DFT results

- VPd2 (Immm): SevenNet-0 (machine-learned potential) volume 14.6 A^3/atom; vs observed: volume 14.18 Å³/atom (diffraction)
- (110) MnRhNiGa surface (F4̄3m), d_slab = 8.3 Å: MACE-MPA-0 (machine-learned potential) surface energy γ 1.53 J/m²
- K₂Cd₂STe₂ (C2/m), neutral Te self-interstitial (Teᵢ), 28-atom simulation cell, with respect to the elemental phases: hybrid DFT (HSE06) E_form 0.95 eV
- RuAl₅ (I4/mcm): LAK formation enthalpy -0.33 eV per atom
- Fe₂Pd₆Ag (C2/m): DFT (LDA) electronic density of states near the Fermi level (within about 0.2 eV) 0.699 states/eV per atom, spin polarization near the Fermi level -54.89 %, max. atomic spin moment ms 3.076 μB
- Cu₄Ga₃AlO₈ (P3̄m1): r2SCAN+D3(BJ)-ATM (remark: doubtful: it includes the strain energy of another functional's geometry) formation enthalpy -1.72 eV per atom
- (101) ordered Ta₀.₂Nb₀.₈Mn surface (P4/mmm), d_slab = 8.9 Å: hybrid DFT (HSE06) (remark: doubtful: it includes the strain energy of another functional's geometry) surface energy γ 3.64 J/m²
- YCd₂SbO₆ (R3): DFT (r2SCAN) theoretical maximum gap around the Fermi energy 2.506 eV, theoretical electronic gap between occupied and empty levels 2.506 eV